Calculated properties

As measured, unstrained BAs (cubic (zinc blende), F-43m) has a band gap of 1.82 eV (single crystal, 300 K, UV-visible absorption). We ran GW (G₀W₀@PBE) on cubic BAs (space group F-43m) (+3.6% uniaxial strain along [111]) and found that its calculated bandgap is 1.6 eV.
In the lab, CsF (Fm-3m) shows a volume of 27.11 Å³/atom (diffraction). We ran DFT (PBE) on rock salt cesium fluoride (space group Fm-3m) and found that its atomic volume is 28 Å3/atom.
Experiment gives ReO3 (Pm-3m) a band gap of 0 eV (a metal, no gap). When cubic rhenium trioxide is calculated with rev-vdW-DF2, the calculated bandgap is 0.0 eV.
We ran DFT (PBEsol) on hexagonal nickel selenide (space group P6_3/mmc) (remark: doubtful) and found that its mean carrier speed at the Fermi energy is 4.407 10⁵ m/s.
We ran PET-OMAD-S (machine-learned potential) on tetragonal ordered AlAs0.75Sb0.25 (space group I-42m) and found that its atomic volume is 24 Å3/atom.
When orthorhombic barium monogermanide (BaGe) (space group Cmcm) (on the lattice of BaSi) is calculated with DFT (r2SCAN), the calculated bandgap is 0.0 eV.
As measured, ScB2 (P6/mmm) has a volume of 10.08 Å³/atom (diffraction). We ran DFT (PBE) on AlB2-type scandium diboride and found that its atomic volume is 10 Å3/atom.
We ran DFT-LDA on orthorhombic MoNbSi4 (space group Cmmm) and found that its electronic DOS in a window of about ±0.2 eV centered on the Fermi energy is 0.289 states/eV per atom.
We ran PET-OMAD-S (machine-learned potential) on 2H-CuYO2 (space group P63/mmc) and found that its atomic volume is 15 Å3/atom.
Experimentally, NbN (fcc, Fm-3m) at ambient pressure has a resistivity of 78 μΩ cm. When anti-NiAs-type niobium nitride (at 12 GPa) is calculated with DFT (r2SCAN), the electrical resistivity at 300 K is 15 micro-ohm cm.
We ran DFT (PBEsol) on tetragonal ordered Mg0.5Hg0.5S (space group P-4m2) (-2% uniaxial strain along [001]) and found that its atomic volume is 24 Å3/atom.
When tetragonal LuO8P2Y (space group I-4m2) is calculated with DFT (PBEsol), the formation energy per atom is -3.1 eV/atom.
We ran GW (G₀W₀@PBE) on tetragonal AlBN2 (space group P-4m2) (+3% shear strain between [001] and [100]) and found that its calculated lowest direct bandgap is 4.569 eV.
We ran PBE+U on delafossite CuLaO2 (space group R-3m) (at 4 GPa) and found that its calculated lowest direct bandgap is 3.103 eV.
When cuprite cuprous oxide (+1% uniaxial strain along [001]) is calculated with PBE+D3(BJ), the strain energy per atom is 0.075 meV/atom and the tension-positive uniaxial stress is 0.183 GPa.
When tetragonal MgO2Sr (space group P4/mmm) is calculated with DFT (PBEsol), the atomic volume is 14 Å3/atom.
When Nb2GaC MAX phase (space group P63/mmc) is calculated with DFT (PBEsol), the formation energy per atom is -0.6 eV/atom.
When tetragonal ordered In0.75Ga0.25N (space group P-4m2) is calculated with HSEsol, the calculated lowest direct bandgap is 0.858 eV.
Experiment gives unstrained CaF2 (fluorite, Fm-3m) a density of 3.2 g/cm³ (colorless). When cubic calcium fluoride (+0.5% uniaxial strain along [001]) is calculated with DFT (PBEsol), the ρ is 3.236 g cm⁻³, the mean nearest-neighbour (NN) spacing is 2.352 Å, the min. Ca–1NN distance is 2.352 Å, the longest Ca bond length in the first coordination shell is 2.352 Å and the mean transverse normal strain is -0.112 %.
Experimentally, K2PdBr4 (P4/mmm) has an optical gap of 1.82 eV (single crystal, 8 K, optical absorption). When tetragonal potassium tetrabromopalladate(II) (K2PdBr4) (space group P4/mmm) is calculated with PBEsol0, the calculated bandgap is 3.1 eV.
Measurements on WB (I41/amd) find a volume of 10.27 Å³/atom (diffraction). We ran DFT (r2SCAN) on WB (space group P-6m2) and found that its atomic volume is 11 Å3/atom.
Measurements on unstrained Pt (Fm-3m) find an electron–phonon coupling constant of 0.6 (empirical, from tunnelling, Tc and specific heat). When face-centered cubic platinum (+3% uniaxial strain along [110]) is calculated with DFT (r2SCAN), the λep is 0.717 and the electron mean free path (EMFP) at 300 K is 5.165 nm.
When LaNi (space group Cmcm) is calculated with DFT (PBE), the atomic volume is 23 Å3/atom.
Experiment gives unstrained BN (cubic (β), F-43m) a density of 3480 kg/m³. We ran rev-vdW-DF2 on orthorhombic boron nitride (BN) (space group Fmm2) (-1.5% biaxial strain in the (010) plane) and found that its unit-cell edge length a is 2.476 Å, its unit cell dimension b is 6.566 Å, its cell parameter along the c axis is 4.281 Å, its ρ is 2.368 g cm⁻³, its mean nearest-neighbour (NN) spacing is 1.428 Å and its min. B–1NN distance is 1.428 Å.
When monoclinic InNa3S6Sc2 (space group C2/m) is calculated with PET-OMAD-S (machine-learned potential), the atomic volume is 20 Å3/atom.
We ran DFT (PBEsol) on HfSiC2 (space group P-4m2) (+1% biaxial strain in the (001) plane) and found that its Debye characteristic temperature from elastic data is 343.4 K.
When unstrained ZnO (hexagonal, P63mc) is measured, the electron mass is 0.27 m_e (300 K). When ZnO (space group F-43m) (+2.4% uniaxial strain along [110]) is calculated with PBE+D3(BJ), the CBM effective mass is 0.12 m_0.
Experiment gives Li3N (P6/mmm) a volume of 11.36 Å³/atom (diffraction). We ran DFT (PBE) on β-lithium nitride (space group P6_3/mmc) and found that its atomic volume is 9 Å3/atom.
We ran revPBE on tetragonal AsB2N (space group P-4m2) (+3% uniaxial strain along [110]) and found that its strain energy per atom is 8.923 meV/atom and its tension-positive uniaxial stress is 9.922 GPa.
We ran DFT (PBEsol) on cubic Hg2Na (space group Fd-3m) (on the lattice of NaAg2) and found that its lowest zone-center optical phonon frequency (negative if imaginary) is -34.94 cm^-1.
When Mg2Si (space group Fm-3m) (+1.2% uniaxial strain along [111]) is calculated with rSCAN, the strain energy per atom is 1.091 meV/atom and the tension-positive uniaxial stress is 1.371 GPa.
When Mo (Im-3m) is measured, the volume is 15.57 Å³/atom (diffraction). We ran PW91 on Mo (space group Im-3m) and found that its atomic volume is 16 Å3/atom.